{"compound": "CsLu₂O₄Rb", "space_group": "No. 62", "method": "DD-RSH-CAM with spin-orbit coupling", "calculated DD-RSH-CAM direct–fundamental gap difference E_g,dir − E_g [eV]": 0.00}
{"compound": "AcLiSe₂", "space_group": "No. 156", "method": "DFT-HSE06", "calculated energy gap [eV]": 3.50}
{"compound": "AgCuGdI₅", "space_group": "No. 9", "method": "DFT-r2SCAN", "remark": "the magnetic order is undecided", "maximum local magnetic moment [μ_B]": 7.00, "J_s [T]": 0.28, "energy advantage of parallel spin alignment over the best alternative arrangement [meV per magnetic atom]": 0.0}
{"compound": "La₃O₃Sb", "space_group": "No. 12", "method": "r2SCAN+rVV10", "magnetic moment per atom [Bohr magnetons per atom]": 0.00}
{"compound": "InHfTaO6", "space_group": "P42nm", "method": "DFT-PBE", "calculated minimum direct energy gap [eV]": 2.76}
{"compound": "MoPaU", "space_group": "No. 194", "method": "the learned potential PET-OMATPES, at its own relaxed structure and not DFT's", "volume V after geometry optimisation with a machine-learned force field [Å³ per atom]": 19.56, "MLIP formation energy (MLIP-relaxed structures) [eV per atom]": 0.139, "MLIP energy above competing phases (MLIP-relaxed structures) [meV per atom]": 142}
{"compound": "CaCdO2", "space_group": "R-3m", "method": "r2SCANh", "calculated energy gap [eV]": 3.28, "experiment": "Cd0.5Ca0.5O (alloy, Fm-3m): optical gap = 2.83 eV"}
{"compound": "CdF₆Si", "space_group": "No. 148", "method": "r2SCAN+rVV10", "magnetic moment per atom [Bohr magnetons per atom]": 0.00}
{"compound": "AlF₆K₂Li", "space_group": "No. 186", "method": "r2SCAN0", "E_f [eV per atom]": -3.56}
{"compound": "Li2PdS2", "space_group": "Cmc21", "method": "DFT-HSE06", "calculated energy gap [eV]": 1.73}
{"compound": "Ba₂BiLuO₆", "space_group": "No. 148", "method": "DFT-r2SCAN", "O₂ release energy [eV per molecule]": 4.02, "first-stage gravimetric O₂ release capacity [%]": 2.1}
{"compound": "Cs2NaFeBr6", "space_group": "Fm-3m", "method": "r2SCAN+rVV10", "E_f [eV per atom]": -1.50}
{"compound": "ZrPtGe", "space_group": "Pnma", "method": "DFT-HSE06", "atomic volume [Å³ per atom]": 17.0, "experiment": "volume = 16.91 Å³/atom (295 K, diffraction)"}
{"compound": "CuZr₂", "space_group": "No. 189", "method": "DFT-r2SCAN", "magnetic moment per atom [Bohr magnetons per atom]": 0.00}
{"compound": "CoMn₂O₆Os", "space_group": "No. 1", "method": "r2SCAN+U", "magnetic moment per atom [Bohr magnetons per atom]": 0.10}
{"compound": "B19 PtTi", "method": "DFT-r2SCAN", "remark": "the magnetic order is undecided", "magnetic moment per atom [Bohr magnetons per atom]": 0.00}
{"compound": "AsC₆F₉Sb₂", "space_group": "No. 1", "method": "r2SCAN+rVV10", "rigidity modulus [GPa]": 33, "E [GPa]": 82}
{"compound": "EuYB2O6", "space_group": "Fm-3m", "method": "DFT-r2SCAN", "atomic volume [Å³ per atom]": 8.5}
{"compound": "Ba2AcTaO6", "space_group": "C2/m", "method": "DFT-HSE06", "calculated minimum direct energy gap [eV]": 5.24}
{"compound": "NaCl-type cuprous bromide", "method": "DFT-HSE06", "calculated minimum direct energy gap [eV]": 3.73, "experiment": "CuBr (zincblende, F-43m): band gap = 3.1 eV (low-temperature data where available)"}
{"compound": "N₂PoTh₂", "space_group": "No. 139", "method": "DFT-HSE06", "calculated minimum direct energy gap [eV]": 2.05}
{"compound": "Cr₂IO₇", "space_group": "No. 1", "method": "r2SCAN+rVV10", "E_f [eV per atom]": -1.43}
{"compound": "K₂Pb₂Se₃", "space_group": "No. 199", "method": "DFT-HSE06", "calculated energy gap [eV]": 1.64}
{"compound": "CoF₄Li₂", "space_group": "No. 65", "method": "r2SCAN+rVV10", "magnetic moment per atom [Bohr magnetons per atom]": 0.00}